Calculated properties

Compound & Symmetry & Method & Result & measured \\
\hline
Ni3Sn4 & C2/m & DFT (PBEsol) & lattice constant a 12.113 Å; lattice constant b 4.034 Å; lattice constant c 5.187 Å; cell angle β 105.27 degrees & a = 12.214, b = 4.06, c = 5.219 Å (diffraction, on the paper's own axes) \\
forsterite (magnesium orthosilicate) & Pnma & DFT (r2SCAN) & lattice constant a 10.190 Å; lattice constant b 5.981 Å; lattice constant c 4.751 Å & a = 10.193, b = 5.977, c = 4.752 Å (296 K, diffraction, on the paper's own axes) \\
CrOCl (chromium(III) oxychloride) & Pmmn & vdW-DF-cx & lattice constant a 3.147 Å; lattice constant b 3.851 Å; lattice constant c 7.857 Å & a = 3.179 Å (on the paper's own axes) \\
Co3O4 & Fd-3m & MS2 & lattice constant a 8.065 Å & a = 8.086 Å (spinel) \\
MnP-type platinum silicide & - & BLYP & lattice constant a 5.874 Å; lattice constant b 3.696 Å; lattice constant c 6.073 Å & a = 5.93 Å (oP8, on the paper's own axes) \\
Tl3PS4 (thallium tetrathiophosphate) & Pnma & DFT (r2SCAN) & lattice constant a 8.916 Å; lattice constant b 10.953 Å; lattice constant c 9.102 Å & a = 8.733, b = 10.849, c = 8.959 Å (diffraction, on the paper's own axes) \\
epsilon-iron monosilicide & P213 & vdW-DF2 & lattice constant a 4.538 Å & a = 4.48 Å (fersilicite) \\
perovskite calcium stannate & - & vdW-DF3-opt2 & lattice constant a 5.711 Å; lattice constant b 7.914 Å; lattice constant c 5.521 Å & a = 5.681, b = 7.906, c = 5.532 Å (diffraction, on the paper's own axes) \\
CaZn2N2 & P-3m1 & OFR2 & lattice constant a 3.429 Å; lattice constant c 5.946 Å & a = 3.464, c = 6.01 Å (powder X-ray diffraction) \\
Os (osmium) & P63/mmc & optB88-vdW & lattice constant a 2.760 Å; lattice constant c 4.353 Å & a = 2.73, c = 4.31 Å (hcp, 298 K) \\
Na2Ti3O7 & P21/m & AM05 & lattice constant a 8.590 Å; lattice constant b 3.788 Å; lattice constant c 9.131 Å; cell angle β 101.69 degrees & - \\
Mn3Sn & P63/mmc & DFT (r2SCAN) & lattice constant a 5.801 Å; lattice constant c 4.613 Å & a = 5.67, c = 4.53 Å (diffraction) \\